Computed values

| Crystal | Space group | System | measured | Functional | Remark | Result |
|---|---|---|---|---|---|---|
| Ti7W5 | Cmmm, #65 | - | - | PBEsol | - | volume per atom 15.9 Å³ per atom |
| GdVO4 | I41/amd | -1.6% uniaxial strain along [001] | - | MVS | - | magnetization M 1.17 Bohr magnetons per atom |
| InB3P3As | Cm, #8 | biaxial ε_∥ = +1%, (001) plane | - | PET-OMat-S (machine-learned potential) | - | ΔE vs. the undeformed cell 1.812 meV/atom; half-trace of the in-plane stress tensor (compression negative) 1.838 GPa |
| NaCuIn2Se4 | C2 | - | - | PBEsol | - | strong-absorption onset (α = 10 μm⁻¹) 1.557 eV; optical reflectance for 589 nm light 30.19 %; n at 589 nm 2.784; extinction coefficient κ (λ = 589 nm) 1.277; n at 193 nm 1.784; extinction coefficient κ (λ = 193 nm) 1.830 |
| TaMoN | P4/nmm, #129 | under uniaxial strain of -1% in the [001] direction | - | r²SCAN | - | average transverse strain 0.241 % |
| Mo2Sb3 | R-3c, #167 | - | - | HSE06 | doubtful: it includes the strain energy of another functional's geometry | heat of formation 0.22 eV/atom |
| LaMoN3 | P21/m, #11 | biaxial ε_∥ = +2%, (001) plane | - | PBEsol0 | - | theoretical direct band gap 3.107 eV |
| LiAgAl2Sn2Se8 | Imm2 | - | - | rSCAN | doubtful: it includes the strain energy of another functional's geometry | heat of formation -0.73 eV/atom |
| Cu3I2ClBr6 | C2/m, #12 | - | - | PBEsol | - | lowest optical-branch frequency at the BZ center (negative for an imaginary mode) -39.82 cm-1 |
| Ca3MgSi6 | Pm, #6 | - | - | HSE06 | - | theoretical VBM–CBM gap 0.00 eV |
| tantalum monoboride (TaB) | Cmcm, #63 | biaxial ε_∥ = -0.5%, (001) plane | TaB (Cmcm): a = 3.276, b = 8.669, c = 3.157 Å (diffraction, on the paper's own axes); unstrained TaB (Cmcm): density = 14.3 g/cm³ | r²SCAN | - | lattice parameter a 3.265 Å; b-axis lattice constant 8.649 Å; c lattice constant 3.166 Å; density ρ 14.24 g cm⁻³; nearest-neighbor distance averaged over all atoms 2.143 Å; shortest Ta nearest-neighbour distance 2.391 Å |
| magnesium orthogermanate (Mg2GeO4) | Imma, #74 | - | - | PBEsol | - | heat of formation -2.40 eV/atom |
| W2CrSe4Te2 | P3m1 | - | - | rev-vdW-DF2 | - | heat of formation -0.37 eV/atom |
| Sc4SeSTe4 | Pm | - | - | PET-OMAD-S+D3(BJ) (machine-learned potential) | - | volume per atom 25.1 Å³ per atom |
| C10H10Cl4N2Pt | C2/m, #12 | at 1 GPa | - | r2SCAN+D3(BJ)-ATM+SOC | - | theoretical VBM–CBM gap 0.79 eV |
| BaSrIn2P2 | P-3m1 | - | - | LDA | - | volume per atom 27.7 Å³ per atom |
| Pt3Ni2 | P-1, #2 | ferromagnetic configuration | - | vdW-DF2 | doubtful: it includes the strain energy of another functional's geometry | heat of formation 0.07 eV/atom |
| chalcopyrite CuAlSe2 | I-42d | - | - | PBEsol | - | average electron effective mass 0.11 m_0 |
| cadmium hafnate (CdHfO3) | R-3, #148 | - | - | HSE06+BSE | - | n at 589 nm including e–h interaction 2.188 |
| Tl2HCl | P4/mmm, #123 | - | - | rVV10 | - | lowest optical-branch frequency at the BZ center (negative for an imaginary mode) -409.7 cm-1 |
| TiCo2Sn | P4/mmm, #123 | ε_biax = +1% in the (001) plane, all other strains zero | unstrained TiCo2Sn (Fm-3m): ordered moment = 1.03 μB (for Co, Moment per Co) | HSE06 | doubtful | electronic DOS in a window of about ±0.2 eV centered on the Fermi energy 0.154 states/eV per atom; spin polarization near E_F 50.29 %; largest single-site spin moment (m_max) 1.563 μB |
| SrPdAl3 | I4mm, #107 | - | - | r²SCAN | - | heat of formation -0.56 eV/atom |
| R-phase NiTi | P-3, #147 | under uniaxial strain of -1% in the [0001] direction | unstrained NiTi (austenite, Pm-3m): band gap = 0 eV (metallic, no gap) | r²SCAN | - | theoretical VBM–CBM gap 0.00 eV |
| Sb2Se2Te | R3m, #160 | under +2.25% shear between [11-20] and [1-100] | - | PBEsol+D3(BJ) | - | ΔE vs. the undeformed cell 1.610 meV/atom; σ_shear 0.853 GPa |